| Formula | Space group | Case | Method | Remark | Result | expt. |
|---|---|---|---|---|---|---|
| orthorhombic Ag5 Ni1 Sn2 | Pmm2 | +2.4% uniaxial strain along [001] | LDA | - | computed band gap 0.0 eV | - |
| orthorhombic Hf1 O8 Si2 Sn1 | Immm | - | PBE | - | formation energy -2.4 eV per atom | - |
| tetragonal Ge1 O8 Si2 Zr1 | I-4m2 | - | PBEsol | - | volume 10 Å³ per atom | - |
| Co2HfSi2 | I4/mmm | +2.4% biaxial strain in the (001) plane | TPSS | - | computed band gap 0.0 eV | - |
| hexagonal Nb1 S4 W1 | P-6m2 | +3% biaxial strain in the (0001) plane, other dimensions held | GFN1-xTB (tight binding) | - | computed band gap 0.0 eV | - |
| orthorhombic C1 O8 Si1 Sn2 | Cmmm | - | PBE0 | doubtful: the step to a band edge, which was taken from another method's bands, may not hold here | computed band gap 2.5 eV | - |
| Na9Sn4 | Cmcm | +3% shear strain between [010] and [001] | PBE | - | density of states within about 0.4 eV of the Fermi level 0.285 states/eV per atom; energy relative to the unstrained cell 0.549 meV/atom; shear stress 0.209 GPa | - |
| tetragonal ordered Sr0.5Ca0.5TiO3 | P4/mmm | - | rigid-ion Morse (force field) | - | bulk modulus 173 GPa | - |
| rhombohedral N5 Ti3 V2 | R-3m | - | PET-OMAD-S (machine-learned potential) | - | lowest optical phonon at the zone centre (negative if imaginary) 133.5 cm⁻¹ | - |
| orthorhombic Ag2 Co1 Cu1 | Ama2 | - | PBEsol | - | volume 14 Å³ per atom | - |
| monoclinic Ge1 Ni3 Pt1 Si3 | Pm | -2.4% biaxial strain in the (001) plane | MACE-MPA-0 (machine-learned potential) | - | volume 13 Å³ per atom | - |
| orthorhombic Ge1 Ir1 Pt1 Si1 | Pmn2_1 | - | PBEsol | - | lattice constant a 3.600 Å; lattice constant b 5.487 Å; lattice constant c 6.103 Å; density 13.44 g/cm³; mean distance to the nearest neighbour 2.434 Å | - |
| monoclinic Ag1 In2 Ni1 | P2/m | - | PBEsol | - | density 8.541 g/cm³; mean distance to the nearest neighbour 2.656 Å; lattice constant a 5.574 Å; lattice constant b 4.467 Å; β of the conventional cell 91.11 °; mean distance from the Ag site to its 10 nearest neighbours 2.775 Å | - |
| V2WO8 | Cm | - | PBE+U | - | formation energy -2.2 eV per atom | - |
| Ti2CdSi | P4/mmm | - | r2SCAN | - | density of states within about 0.4 eV of the Fermi level 0.680 states/eV per atom; energy relative to the Pmmm order 22.51 meV/atom | - |
| rock-salt PbS | - | +2.25% biaxial strain in the (001) plane | MS2 | - | lowest optical phonon at the zone centre (negative if imaginary) -42.78 cm⁻¹ | - |
| monoclinic ordered Si0.5Ge2.5N4 | Pm | +1.5% biaxial strain in the (001) plane | r2SCAN | - | lattice constant a 8.082 Å; lattice constant b 3.100 Å; lattice constant c 7.939 Å; density 4.879 g/cm³; mean distance to the nearest neighbour 1.815 Å; shortest distance from Si to its first shell of neighbours 1.735 Å | - |
| hexagonal Ga1 S1 | P6_3mc | +2.25% shear strain between [1-100] and [11-20] | SevenNet-0+D3(BJ) (machine-learned potential) | - | energy relative to the unstrained cell 0.794 meV/atom; shear stress 0.528 GPa | - |
| B1 Sb1 | - | 2D form | PBE | - | computed smallest direct gap 0.321 eV | - |
| tetragonal Ag1 K1 Te1 | P4/nmm | +0.5% uniaxial strain along [100] | PBEsol | without LO-TO splitting | highest zone-center phonon 133 cm⁻¹ | - |
| Mo1 S3 Se3 W2 | - | 2D form, +3% biaxial strain in its plane | PBE | doubtful | ionization energy 5.3 eV | - |
| rhombohedral Bi1 Cu1 Te2 | R3m | at 1 GPa | PET-MAD-S 1.6 (machine-learned potential) | - | volume 32 Å³ per atom | - |
| rhombohedral Bi2Se3 | R-3m | - | PBE+D4 | - | volume 28 Å³ per atom | volume 28.38 Å³/atom (diffraction) |
| monoclinic Ge3 Pb1 | C2/m | - | PBE | - | formation energy 0.2 eV per atom | - |
| Au2In3Sb | R3m | - | PET-OMAD-S (machine-learned potential) | without LO-TO splitting | highest zone-center phonon 129 cm⁻¹ | - |
| orthorhombic Ba2 Pd5 Pt5 | Cmmm | - | PBEsol | - | lattice constant a 5.423 Å; lattice constant b 9.455 Å; lattice constant c 8.749 Å; density 13.19 g/cm³; mean distance to the nearest neighbour 2.766 Å; shortest distance from Pd to its first shell of neighbours 2.687 Å | - |
| MgCdSSe | P3m1 | - | vdW-DF-cx | without LO-TO splitting | highest zone-center phonon 327 cm⁻¹ | - |
| monoclinic ordered In0.25Ga0.375Al0.375N | Pm | -3% biaxial strain in the (001) plane, other dimensions held | r2SCAN | - | hole mass (harmonic mean over directions) 0.681 m_e; energy relative to the unstrained cell 32.28 meV/atom; mean in-plane stress, positive in tension -14.91 GPa | - |
| Ti4CrMoN6 | C2/m | +3.6% uniaxial strain along [100] | PBEsol | - | lattice constant a 5.328 Å; lattice constant b 8.817 Å; lattice constant c 5.095 Å; density 6.248 g/cm³; mean distance to the nearest neighbour 2.079 Å; shortest distance from Mo to its first shell of neighbours 2.143 Å | - |
| NaLiAu2Ge2 | Imm2 | +2.4% biaxial strain in the (100) plane | PBE+D3 | - | computed band gap 0.0 eV | - |
| tetragonal Hg1 Li2 Si1 Te4 | I-42m | - | PBE+D3 | - | hole mass (harmonic mean over directions) 0.293 m_e | - |
| Ge2Si5C5 | Cm | at 8 GPa | GFN1-xTB (tight binding) | doubtful: it relaxed to a cell whose proportions differ from the given one's by over 8% | volume 13 Å³ per atom | - |